rhombohedral Al₂Fe₁₅Nd₂ (R3̄m, No. 166), (0001)-oriented surface | r2SCAN | E_surf: 1.86 J m-2
triclinic V₆O₁₃ (P1̄, No. 2) | HSE06 | calculated energy gap: 1.95 eV; vs measured: V6O13 (phase not stated): band gap 0.12 eV (100 K, insulating phase, approximate, angle-integrated photoemission gap, soft X-ray photoemission)
monoclinic Mo₂Ba₃O₈ (C2/c, No. 15) | HSE06 | calculated energy gap: 2.05 eV
tetragonal Pt₂BaAs₂ (I4/mmm, No. 139) | r2SCAN | bulk elastic modulus: 101 GPa
trigonal Ta₂ZnSr₃O₉ (P3̄m1, No. 164) | r2SCAN | E_f: -3.10 eV atom⁻¹
tetragonal CoBa₃O₅ (I4/mcm, No. 140) | r²SCAN+U | maximum local magnetic moment: 2.95 μB | saturation magnetization: 0.00 T | energy gain of the FM state over the most stable alternative spin configuration: -1 meV per magnetic atom
monoclinic InTeS (P2₁/c, No. 14) | G0W0 with the Wannier-Mott model (from r²SCAN) | lowest zero-momentum exciton energy EX (G0W0/BSE): 1.18 eV
Nowotny–Juza ZnLiP, (331)-oriented surface | r2SCAN | E_surf: 0.68 J m-2
MgZr2H6 (P-3m1) | r2SCAN | E_f: -0.51 eV atom⁻¹
monoclinic ScI₂Br (C2/m, No. 12) | r²SCAN+rVV10 | E_f: -1.60 eV atom⁻¹
hexagonal Al₃Zr₅N (P6₃/mcm, No. 193), (112̄2)-oriented surface | r2SCAN | E_surf: 1.78 J m-2
monoclinic VTiO₄ (P2/c, No. 13) | r²SCAN+U | energy relative to competing phases: 30 meV per atom
orthorhombic Mg₃K₂SiP₄ (C222, No. 21) | the RPA on the volume (on r²SCAN's orbitals) | V_RPA: 23.76 A^3/atom
Sr2ZnInSn2 (P63/mmc) | r2SCAN | E_f: -0.50 eV atom⁻¹
tetragonal InCuGeSe₄ (I4̄, No. 82) | DD-r²SCANH with spin-orbit coupling | difference between the lowest direct and fundamental band gaps (E_dir − Eg) in DD-r2SCANH: 0.00 eV
ZrTa3C4 (I4/mmm), (100) surface | r2SCAN | workfunction: 3.32 eV
hexagonal CrCsF₄ (P6̄2m, No. 189) | r²SCAN+U | bulk elastic modulus: 36 GPa
AlGeS (R-3m) | r2SCAN | E_f: -0.67 eV atom⁻¹
trigonal MnCaSe₂ (P3m1, No. 156) | r²SCAN+rVV10 | G-modulus: 15 GPa | Young's modulus E: 41 GPa
orthorhombic Bi₂SiO₅ (Cmc2₁, No. 36) | r2SCAN | bulk elastic modulus: 75 GPa; vs measured: Bi2SiO5 (monoclinic ferroelectric, Cc): bulk modulus 69 GPa (300 K, high-pressure synchrotron powder XRD)
tetragonal ZnCo (P4/mmm, No. 123) | r2SCAN | average volume per atom: 12.1 A^3/atom
rhombohedral Zn₅TeSe₄ (R3m, No. 160) | r²SCAN+rVV10 | E_f: -0.75 eV atom⁻¹
monoclinic MnCuCl₃ (C2/c, No. 15) | r²SCAN+U | E_f: -1.25 eV atom⁻¹
orthorhombic Al₂PbO₅ (Cmcm, No. 63) | r2SCAN | mass density: 6.11 g/cm3 | energy relative to competing phases: 121 meV per atom | cohesive energy: 5.33 eV atom⁻¹
monoclinic Fe₂Er₂Ge₂C (C2/m, No. 12) | r²SCAN+DMFT at 600 K with a fixed double counting, paramagnetic (remark: 4f levels left out; 4f moments left out) | charge gap of the paramagnetic DMFT solution: 0.0 eV | DMFT mass enhancement: 1.33 | DMFT electronic specific heat coefficient per formula unit: 16.4 mJ/(mol K²) | max. local √⟨m_z²⟩ (DMFT): 1.80 μB | largest long-lived local moment of the paramagnet along a single axis from dynamical mean-field theory: 0.33 μB
orthorhombic IrYSi (Pnma, No. 62) | r²SCAN+DMFT at 600 K with a fixed double counting | relative DMFT spectral weight of the magnetic ions at the poorer gap edge (taken as 0 for no gap or a gap set by a wide band): 0.00 %
rhombohedral YLa₃O₆ (R3̄, No. 148) | HSE06 | calculated minimum direct energy gap: 5.40 eV | mass density: 5.75 g/cm3 | energy relative to competing phases: 1 meV per atom
cubic Laves phase Co₂Y | r2SCAN | magnetic moment: 0.67 μB per atom; vs measured: Co2Y (amorphous): saturation moment per atom 1.07 μB (per Co atom, extrapolated to 0 K)
cubic VCsN₂ (Fd3̄m, No. 227) | HSE06 | calculated energy gap: 1.26 eV
orthorhombic SO₂ (Aea2, No. 41) | r²SCAN+D4 | mass density: 2.03 g/cm3 | energy relative to competing phases: -36 meV per atom; vs measured: SO2 (phase not stated): density 1.928 g/cm³ (82 K)
rock-salt TiN (Fm3̄m, No. 225) | r2SCAN | mass density: 5.42 g/cm3 | cohesive energy: 6.68 eV atom⁻¹ | electronic DOS g(EF): 0.407 per eV per atom; vs measured: density 5.44 g/cm³ (cubic, theoretical density), cohesive energy 305 kcal/mol
Sr2Ta2O7 (Cmcm), (010) surface | r2SCAN | ionization potential (IP): 6.73 eV